DFT results

SnSi7 (I-42m)
functional: HSE06@PBE
theoretical band gap: 0.98 eV

monoclinic AlBAs2 (Cm)
functional: PET-OMAD-S (machine-learned potential)
volume: 17.9 Å³ per atom

NaCu3Cr2F12 (Cmmm)
functional: PBE+U
formation energy: -2.43 eV per atom

TeMoO6 (P4mm)
functional: PET-OMAD-S (machine-learned potential)
remark: without LO-TO splitting
highest zone-center phonon: 919 cm⁻¹

tetragonal molybdenum phosphide MoP (I41md), cell parameters taken from TaP
functional: DFT-r2SCAN
remark: without LO-TO splitting
highest zone-center phonon: 400 cm⁻¹
experiment: unstrained MoP (P-6m2): highest zone-centre phonon = 409 cm⁻¹ (single crystal, Raman at room temperature)

Hg2STe (P3m1)
functional: PET-OMAD-S (machine-learned potential)
elastic constant C44: 5.05 GPa
Poisson's ratio (Hill average): 0.418
longitudinal speed of sound in a polycrystal: 2.717 km/s
transverse speed of sound in a polycrystal: 1.021 km/s
elastic Debye temperature: 111.2 K

monoclinic iron cobalt nickel boride FeCo2NiB2 (Cm)
functional: WC
density of states within about 0.2 eV of the Fermi level: 1.054 states/eV per atom
spin polarisation near the Fermi level: -44.76 %
largest spin moment on one atom: 1.828 μB

tetragonal palladium cadmium selenide Pd5CdSe (P4/mmm)
functional: r2SCAN+rVV10
volume: 16.1 Å³ per atom

alpha-GeTe (R3m), uniaxially strained by +1.5% along [11-20]
functional: DFT-PBE
lowest optical phonon at the zone centre (negative if imaginary): 75.29 cm⁻¹

galena (PbS) (Fm-3m), uniaxial ε_[110] = +3%, ε_⊥ = 0
functional: DFT-PBE
theoretical smallest direct gap: 0.371 eV
experiment: unstrained PbS (rocksalt, Fm-3m): smallest direct gap = 0.41 eV (300 K, direct)

GaSBr (Pmmn), -2.4% uniaxial strain along [010]
functional: SevenNet-0+D3(BJ) (machine-learned potential)
energy relative to the unstrained cell: 2.125 meV/atom
uniaxial stress, positive in tension: -1.175 GPa

trigonal W2Nb2SSe7 (P3m1)
functional: rev-vdW-DF2
theoretical band gap: 0.00 eV

rhombohedral tin germanide SnGe (R-3m), -3% equibiaxial strain in (11-20)
functional: DFT-r2SCAN
lattice constant c: 20.84 Å
density: 5.657 g/cm³
mean distance to the nearest neighbour: 2.573 Å
shortest distance from Ge to its first shell of neighbours: 2.542 Å
longest distance from Ge to its first shell of neighbours: 2.604 Å
strain normal to the (11-20) plane: 2.413 %

orthorhombic La-Co-Cu compound La2Co3Cu3 (Pmmm), +1.2% equibiaxial strain in (001)
functional: DFT (LDA)
remark: doubtful
strain normal to the (001) plane: -1.321 %

MgSiO3 (R32), -1.2% uniaxial strain along [1-100]
functional: DFT-PBE
volume: 8.9 Å³ per atom
experiment: unstrained MgSiO3 (Pbca): volume = 10.43 Å³/atom (diffraction)

zinc-blende SiGe (F-43m), -2.25% biaxial strain in the (001) plane, other dimensions held
functional: DFT-PBE
lowest optical phonon at the zone centre (negative if imaginary): 416.3 cm⁻¹

Mn2S2Se, sheet, on the lattice of Ti2S2Se
functional: DFT-PBEsol
density of states within about 0.2 eV of the Fermi level: 0.515 states/eV per atom
largest spin moment on one atom: 3.646 μB

hexagonal Bi (P63/mmc)
functional: DFT-PBE
density: 10.97 g/cm³
mean distance to the nearest neighbour: 3.524 Å
lattice constant a: 3.524 Å
lattice constant c: 5.883 Å
shortest distance from Bi to another atom: 3.524 Å
experiment: Bi (R-3m): density = 9.78 g/cm³ (printed as specific gravity)

Cd5HgTe6 (C2/m)
functional: PET-MAD-S 1.6 (machine-learned potential)
volume: 29.6 Å³ per atom

orthorhombic Ru-Cu compound Ru3Cu (Pmm2)
functional: PET-OMAD-S (machine-learned potential)
lowest optical phonon at the zone centre (negative if imaginary): 117.2 cm⁻¹

trigonal Zr3CN2 (P-3m1), -0.75% equibiaxial strain in (11-20)
functional: DFT-PBEsol
lattice constant a: 3.238 Å
lattice constant c: 7.877 Å
density: 7.238 g/cm³
mean distance to the nearest neighbour: 2.267 Å
shortest distance from N to its first shell of neighbours: 2.256 Å
longest distance from N to its first shell of neighbours: 2.323 Å

hexagonal AlBNAs (P-6m2), pressure: 1.5 GPa
functional: PBE+D3(BJ)
volume: 14.3 Å³ per atom

cubic Ag2O (Pn-3m)
functional: PET-OMAD-S (machine-learned potential)
volume: 17.4 Å³ per atom
experiment: volume = 17.98 Å³/atom (diffraction)

orthorhombic Pd-Au-In compound PdAu2In3 (Cmmm), -1% equibiaxial strain in (100)
functional: DFT-r2SCAN
lattice constant a: 9.611 Å
lattice constant b: 14.34 Å
lattice constant c: 3.752 Å
density: 10.85 g/cm³
mean distance to the nearest neighbour: 2.755 Å
shortest distance from In to its first shell of neighbours: 2.694 Å